Simulation summary

When monoclinic MnTe₃ (P2₁/m, no. 11) is calculated with optB88-vdW, the near-Fermi-level density of states (DOS, window half-width ≈ 0.2 eV) is 0.515 states/eV per atom, the spin polarization around the Fermi energy is 27.92 % and the largest atomic spin magnetic moment is 2.850 μ_B.
When rhombohedral Al₃CuNb₂ (R3̄m, no. 166) is calculated with r²SCAN, the elastic stiffness constant C44 is 122.7 GPa, the isotropic Poisson ratio (VRH) is 0.193, the longitudinal acoustic velocity (polycrystalline average) is 7.368 km/s, the transverse sound velocity v_t of the polycrystalline aggregate is 4.545 km/s and the elastic Debye temperature θ_D is 604.3 K.
We ran r²SCAN on rhombohedral CoKO₂ (R3̄m, no. 166) and found that its softest optical mode frequency at q = 0 (negative if unstable) is 146.4 cm⁻¹.
When tetragonal Zn₂PdMgTi₈ (I4/mmm, no. 139) is calculated with PBEsol, the near-Fermi-level density of states (DOS, window half-width ≈ 0.4 eV) is 0.934 states/eV per atom, the G_VRH is 43.39 GPa, the VRH-averaged elastic modulus E is 115.8 GPa, the elastic stiffness constant C11 is 150.3 GPa, the elastic stiffness constant C12 is 84.93 GPa and the elastic stiffness constant C13 is 111.8 GPa.
When orthorhombic Ni₂Sc₂Ge₃ (Cmcm, no. 63) is calculated with HSE06, the calculated band gap E_g is 0.00 eV.
We ran PBEsol on BaNiPdP4 (I-4m2) and found that its compression modulus is 107 GPa.
When tetragonal Co₄Ag (I4/m, no. 87) (+3% biaxial strain in the (001) plane) is calculated with EAM (force field), the mean atomic volume is 12.6 Å^3/atom.
When tetragonal ordered Mg₀.₂₅Cd₀.₇₅Te (I4̄2m, no. 121) (-1.5% biaxial strain in the (110) plane) is calculated with HSE06, the relative change in the (110) interplanar spacing is 1.389 %.
We ran HISS on monoclinic AlAu (P2₁/m, no. 11) and found that its calculated band gap E_g is 0.00 eV. Measurements on it find a band gap of 0 eV (monoclinic B31, metallic, no gap).
We ran r²SCAN on tetragonal Ag₆CaGe₂ (P4/mmm, no. 123) and found that its near-Fermi-level density of states (DOS, window half-width ≈ 0.2 eV) is 0.263 states/eV per atom.
When cubic Cu₇Cr (Fm3̄m, no. 225) is calculated with r²SCAN, the near-Fermi-level density of states (DOS, window half-width ≈ 0.2 eV) is 0.327 states/eV per atom, the spin polarization around the Fermi energy is -26.10 % and the largest atomic spin magnetic moment is 3.564 μ_B.
We ran PBEsol on orthorhombic Ga₂Cu₃Ag₃ (Pmmm, no. 47) (on the lattice of Pd3Cu3Ga2) and found that its compression modulus is 190 GPa.
We ran PET-OMat-S (machine-learned potential) on orthorhombic PbLi₂GeS₃Se (Cmc2₁, no. 36) (Cm order with 39% unlike pairs) and found that its highest Gamma-point phonon wavenumber of the calculated cell is 386.4 cm⁻¹ and its energy difference ΔE with respect to the Cm arrangement having 50% dissimilar-atom pairs is 1.542 meV per atom.
We ran HSE06+D3(BJ) on triclinic C₅H₉NO₃S (P1, no. 1) (at 1.5 GPa) (remark: without LO-TO splitting) and found that its ω_max(Γ) is 3526 cm⁻¹. Experiment gives C5H9NO3S (P1) at ambient pressure a highest zone-centre phonon of 3390 cm⁻¹ (FTIR).
We ran PBEsol on tetragonal FeMoTi₆ (I4/mmm, no. 139) and found that its mean atomic volume is 15.3 Å^3/atom.
When SC16 GaAs (Pa-3) (-3% uniaxial strain along [111]) is calculated with PET-MAD-S 1.6 (machine-learned potential), the mean atomic volume is 20.8 Å^3/atom. As measured, unstrained GaAs (F-43m) has a volume of 22.59 Å³/atom (diffraction).
When chalcopyrite MgSiN2 (I-42d) (-1.2% biaxial strain in the (001) plane) is calculated with PET-OMAD-S (machine-learned potential), the mean atomic volume is 10.6 Å^3/atom.
When BaSb5O8 (P4/m) is calculated with r²SCAN, the mean atomic volume is 17.0 Å^3/atom.
We ran SG4 on MoCoB2 (Pnma) and found that its near-Fermi-level density of states (DOS, window half-width ≈ 0.4 eV) is 0.516 states/eV per atom.
When Ta2MoOs (Fm-3m) (+4.5% biaxial strain in the (111) plane) is calculated with AM05, the near-Fermi-level density of states (DOS, window half-width ≈ 0.2 eV) is 0.253 states/eV per atom and the average Fermi velocity is 4.509 10⁵ m/s.
We ran r²SCAN on CaMg5Se6 (C2/m) and found that its mean atomic volume is 21.4 Å^3/atom.
We ran PBEsol on V5CoSi2 (P-4m2) (+1.2% uniaxial strain along [110]) and found that its mean atomic volume is 12.2 Å^3/atom.
We ran PBEsol on orthorhombic Cu₃TeF₈ (C222, no. 21) and found that its near-Fermi-level density of states (DOS, window half-width ≈ 0.4 eV) is 0.531 states/eV per atom, its spin polarization around the Fermi energy is -61.11 % and its largest atomic spin magnetic moment is 0.305 μ_B.
When trigonal ordered W₀.₅Mo₀.₅Co₄Al (P3m1, no. 156) is calculated with HSE06, the net spin moment is 1.40 Bohr magnetons per atom.
When monoclinic Ga₂Mn₂Sc₂C (C2/m, no. 12) (at 10 GPa) is calculated with LDA, the mean atomic volume is 13.0 Å^3/atom.
When trigonal In₂Au₃PdCa₂ (P3m1, no. 156) is calculated with HSE06, the mean atomic volume is 22.1 Å^3/atom.
When monoclinic Cd₄Ba₃Ge₂ (C2/m, no. 12) is calculated with PBEsol, the mean atomic volume is 30.0 Å^3/atom.
We ran HSE06 on chalcopyrite GaCuTe₂ (I4̄2d, no. 122) (+3% uniaxial strain along [100]) and found that its mean atomic volume is 27.9 Å^3/atom.
We ran SevenNet-0 (machine-learned potential) on cubic Ag₃LaO₄ (Pm3̄n, no. 223) and found that its compression modulus is 116 GPa.
We ran MACE-MPA-0 (machine-learned potential) on hexagonal CoZrGe (P6₃/mmc, no. 194) (remark: without LO-TO splitting) and found that its ω_max(Γ) is 269 cm⁻¹.
We ran PBEsol on monoclinic WO₃ (P2₁/c, no. 14) and found that its calculated minimum direct band gap is 1.480 eV. In the lab, WO3 (monoclinic, P21/c) shows a band gap of 2.8 eV.
When trigonal Pt₂Ru₅Si₂Ge₂ (P3m1, no. 156) (at 5 GPa) is calculated with SCAN, the near-Fermi-level density of states (DOS, window half-width ≈ 0.4 eV) is 0.694 states/eV per atom.